Calculated properties

## Ag₃Si₂Sr (P6/mmm, no. 191)
HISS results
theoretical E_g: 0.00 eV

## Pb₃Te₅Zn₂ (I-4m2, no. 119), fixed Zn₂Hg₃Te₅ cell
B3PW91 results
remark: doubtful
theoretical E_g: 0.86 eV

## Ag2Bi2S3Se (C2), on the lattice of Ag2Tl2S3Se
evGW0@r2SCAN results
theoretical E_g: 0.97 eV

## NiS (Fm-3m, no. 225)
PBEsol+DMFT results
theoretical E_g: 0.00 eV
expt.: NiS (hexagonal NiAs-type, low-temperature phase, P63/mmc): band gap = 0.15 eV (single crystal, optical reflectivity)

## BGaNP (Pmc2₁, no. 26), uniaxial [100] strain of -3.6%, laterally clamped
GW (G0W0@r2SCAN) results
theoretical E_g: 1.26 eV

## AgF₃Rb₂ (Immm, no. 71)
WC results
theoretical E_g: 2.05 eV

## AsB₄P₃ (P-43m, no. 215)
r²SCAN results
theoretical E_g: 1.39 eV

## HgSe₄SiTl₂ (I-42m, no. 121)
LDA results
theoretical E_g: 0.74 eV